DFT results

According to DFT (PBEsol), LaMnZn2 (P4/mmm) (no spin) has a D(E) averaged from about 0.4 eV below to about 0.4 eV above EF of 1.513 states/eV per atom and a total energy relative to the ferromagnetically initialized calculation of 810.1 meV per Mn atom.

According to TPSS, GaAlNAs (Pm) has a D(E) averaged from about 0.4 eV below to about 0.4 eV above EF of 0.050 states/eV per atom.

At the r2SCAN meta-GGA level, CaCl2-type VO2 (Pnnm) shows a D(E) averaged from about 0.4 eV below to about 0.4 eV above EF of 0.471 states/eV per atom, a degree of spin polarisation around EF of 99.60 % and a largest atomic spin magnetic moment of 1.129 Bohr magnetons.

According to DFT (PBEsol), CuCo5S8 (F-43m) ((111) plane strained biaxially by -0.5%) has a D(E) averaged from about 0.4 eV below to about 0.4 eV above EF of 0.552 states/eV per atom, a strain energy of 0.417 meV atom⁻¹ and a mean in-plane stress σ∥ (positive = tensile) of -0.896 GPa.

According to r2SCAN meta-GGA, Sn11Si (Cm) has a D(E) averaged from about 0.4 eV below to about 0.4 eV above EF of 0.064 states/eV per atom.

At the DFT (PBEsol) level, AuInFe4Se8 (F-43m) shows a D(E) averaged from about 0.4 eV below to about 0.4 eV above EF of 0.879 states/eV per atom, a degree of spin polarisation around EF of -64.62 % and a largest atomic spin magnetic moment of 0.896 Bohr magnetons.

According to r2SCAN meta-GGA, TaNbO4 (Pmmm) has a D(E) averaged from about 0.4 eV below to about 0.4 eV above EF of 0.387 states/eV per atom.

According to vdW-DF-cx, YFe3 (R-3m) has a D(E) averaged from about 0.4 eV below to about 0.4 eV above EF of 1.071 states/eV per atom, a degree of spin polarisation around EF of -12.61 % and a largest atomic spin magnetic moment of 1.912 Bohr magnetons. In experiments on it, the ordered moment is 1.77 μB (polycrystal, for Fe, 2 K, mean over Fe sites).

At the DFT-LDA level, HfTa2NbN4 (P-6m2) (P-6m2 order with 40% unlike pairs) shows a D(E) averaged from about 0.4 eV below to about 0.4 eV above EF of 0.228 states/eV per atom.

According to PBE+D3(BJ), TiWMo2Se6Te2 (Cm) (+1% equibiaxial strain in (100), other strain components zero) has a D(E) averaged from about 0.4 eV below to about 0.4 eV above EF of 0.363 states/eV per atom, a strain energy of 2.071 meV atom⁻¹ and a mean in-plane stress σ∥ (positive = tensile) of 1.720 GPa.

According to r2SCAN meta-GGA, Ta2W2Ge3Si5 (Pm) (+3.6% uniaxial strain along [001], other dimensions held) has a D(E) averaged from about 0.4 eV below to about 0.4 eV above EF of 0.256 states/eV per atom, a strain energy of 23.13 meV atom⁻¹ and a stress along the uniaxial loading direction (positive for tension) of 13.59 GPa.

At the r2SCAN meta-GGA level, TiTaNbCo9 (P4mm) shows a D(E) averaged from about 0.4 eV below to about 0.4 eV above EF of 0.905 states/eV per atom.

At the rev-vdW-DF2 level, hcp Sn (P63/mmc) shows a D(E) averaged from about 0.4 eV below to about 0.4 eV above EF of 0.567 states/eV per atom.

At the PBE+D3(BJ) level, Ta2WMoSe8 (P3m1) ((0001) plane strained biaxially by -1.5%) shows a D(E) averaged from about 0.4 eV below to about 0.4 eV above EF of 0.367 states/eV per atom, a strain energy of 6.612 meV atom⁻¹ and a mean in-plane stress σ∥ (positive = tensile) of -3.400 GPa.

At the PBE+D3 level, pyrite-type SiAs2 shows a D(E) averaged from about 0.4 eV below to about 0.4 eV above EF of 0.196 states/eV per atom.

According to DFT (PBE), Ti5V2C2N5 (R3m) (+3% biaxial strain in the (0001) plane) has a D(E) averaged from about 0.4 eV below to about 0.4 eV above EF of 0.485 states/eV per atom, a strain energy of 27.65 meV atom⁻¹ and a mean in-plane stress σ∥ (positive = tensile) of 15.23 GPa.

According to LAK, B4Ge (R-3m) (remark: doubtful) has a D(E) averaged from about 0.4 eV below to about 0.4 eV above EF of 0.020 states/eV per atom.

At the DFT (PBEsol) level, NbWV2S8 (Imm2) shows a D(E) averaged from about 0.4 eV below to about 0.4 eV above EF of 0.621 states/eV per atom.

At the DFT (PBEsol) level, Ag2Nb3S6Te (Amm2) ((001) plane strained biaxially by +3%) shows a D(E) averaged from about 0.4 eV below to about 0.4 eV above EF of 0.378 states/eV per atom, a strain energy of 19.95 meV atom⁻¹ and a mean in-plane stress σ∥ (positive = tensile) of 5.372 GPa.

According to r2SCAN meta-GGA, ZrTiV2O8 (C222) (uniaxially strained by -1.5% along [100]) has a D(E) averaged from about 0.4 eV below to about 0.4 eV above EF of 0.401 states/eV per atom, a degree of spin polarisation around EF of 99.50 % and a largest atomic spin magnetic moment of 1.046 Bohr magnetons.

According to DFT (PBE), PdNi3 (R-3m) (magnetic ordering: ferromagnetic) has a D(E) averaged from about 0.4 eV below to about 0.4 eV above EF of 1.552 states/eV per atom, a degree of spin polarisation around EF of -64.49 % and a largest atomic spin magnetic moment of 0.754 Bohr magnetons.

According to DFT (PBE), Fe2GeSi (P-6m2) ((0001) plane strained biaxially by +3%) has a D(E) averaged from about 0.4 eV below to about 0.4 eV above EF of 0.871 states/eV per atom, a degree of spin polarisation around EF of -57.19 % and a largest atomic spin magnetic moment of 1.143 Bohr magnetons.

According to DFT (PBE), NbSSe (P3m1) (remark: doubtful) has a D(E) averaged from about 0.4 eV below to about 0.4 eV above EF of 0.689 states/eV per atom.

According to DFT (PBEsol), HfZrNb2O8 (Amm2) ((001) plane strained biaxially by +2%) (remark: doubtful: the average over energy may be far from the value at the Fermi level itself, and can even change the other way) has a D(E) averaged from about 0.4 eV below to about 0.4 eV above EF of 0.552 states/eV per atom.

At the DFT (PBE) level, Ta5CrC3Si3 (Cm) shows a D(E) averaged from about 0.4 eV below to about 0.4 eV above EF of 0.426 states/eV per atom.

According to DFT (PBEsol), TaWSe4 (Pmmn) (+1% uniaxial strain along [001]) (remark: doubtful) has a D(E) averaged from about 0.4 eV below to about 0.4 eV above EF of 0.454 states/eV per atom.

At the DFT (PBEsol) level, CoPt2Ni (Cmmm) (remark: not the ground state) shows a D(E) averaged from about 0.4 eV below to about 0.4 eV above EF of 1.552 states/eV per atom and a largest atomic spin magnetic moment of 1.821 Bohr magnetons.

According to DFT-LDA, LaYCo6Sn4 (P6/mmm) (remark: doubtful) has a D(E) averaged from about 0.4 eV below to about 0.4 eV above EF of 0.901 states/eV per atom.

According to DFT (PBE), Ta3NbS10 (Pmm2) has a D(E) averaged from about 0.4 eV below to about 0.4 eV above EF of 0.337 states/eV per atom.

At the DFT (PBE) level, ZrTiGe2 (Pmmn) shows a D(E) averaged from about 0.4 eV below to about 0.4 eV above EF of 0.494 states/eV per atom.

At the PBE+D3 level, Sn6C5Ge (P3m1) (at a pressure of 2 GPa) shows a D(E) averaged from about 0.4 eV below to about 0.4 eV above EF of 0.164 states/eV per atom.

At the DFT (PBE) level, VRuNiSi (I-4m2) (at a pressure of 16 GPa) shows a D(E) averaged from about 0.4 eV below to about 0.4 eV above EF of 0.993 states/eV per atom, a degree of spin polarisation around EF of -6.58 % and a largest atomic spin magnetic moment of 0.653 Bohr magnetons.